Computed values

r²SCAN run on La3AgO6 (P2/m, #10), (110)-oriented surface, film thickness 9.5 Å finished: theoretical direct band gap = 1.343 eV
HSE06 run on Cs2PdBi2 (Cmcm, #63), (010)-oriented surface, film thickness 7.6 Å finished: theoretical direct band gap = 1.245 eV
HSE06 run on Ge4Si (I41/amd, #141) finished: theoretical direct band gap = 0.941 eV [lab value: Si0.2Ge0.8 (hexagonal (lonsdaleite, 2H) random alloy, P63/mmc): band gap = 0.57 eV (nanostructure, 4 K, photoluminescence)]
HSE03 run on HgZn2Se3 (Cc, #9), (010)-oriented surface, film thickness 12.3 Å finished: theoretical direct band gap = 1.776 eV
MS-PBEl run on SnGe4Se2Te3 (R3m, #160) (remark: doubtful: the gap is so narrow that the bands may be crossed or inverted) finished: theoretical direct band gap = 0.415 eV
r²SCAN run on YBiV2O8 (I-4m2, #119), (100)-oriented surface, film thickness 3.6 Å finished: theoretical direct band gap = 3.650 eV [lab value: bulk Bi0.5Y0.5VO4 (alloy, I41/amd): band gap = 2.7 eV (diffuse reflectance onset)]
HSE06+D3(BJ) run on TiSn4S8Se2 (C2/m, #12), ultrathin sheet, layer number N = 1 finished: theoretical direct band gap = 1.569 eV
HISS run on Li2CaBr4 (C2/m, #12) finished: theoretical direct band gap = 6.458 eV, harmonic average of the effective mass of holes over crystal directions = 1.150 mₑ
PBE0@PBE run on lithium metasilicate (Li2SiO3) (Cmc21, #36), (110)-oriented surface, film thickness 14.0 Å finished: theoretical direct band gap = 6.664 eV
PBEsol+D3(BJ) run on lithium bromide (LiBr), film, in (11-20) orientation,, approximately 8 Å thick finished: theoretical direct band gap = 5.044 eV
GGA-PBEsol run on CsMgTlTe2 (C2/m, #12), (010)-oriented surface, film thickness 4.7 Å finished: theoretical direct band gap = 2.226 eV
HSE06 run on BeCd3Te4 (I-42m), (100) surface, 12.5 Å film finished: theoretical direct band gap = 1.483 eV
optPBE-vdW run on BaPtTeO6 (P312), (11-20) surface, 10.5 Å film (remark: doubtful: the cells may differ in a second way, such as a distortion that only some of them made, so their differences needn't come from the stated change) finished: theoretical direct band gap = 0.829 eV
GGA-PBEsol run on AgNbSe3 (Cmcm, #63), (100)-oriented surface, film thickness 3.5 Å finished: theoretical direct band gap = 0.775 eV
HISS+SOC run on SrSn2As2 (R-3m, #166), (11-20)-oriented surface, film thickness 4.2 Å finished: theoretical direct band gap = 0.508 eV
HSE06 run on Cs3IrF6 (C2/m, #12), (010)-oriented surface, film thickness 6.4 Å finished: theoretical direct band gap = 3.139 eV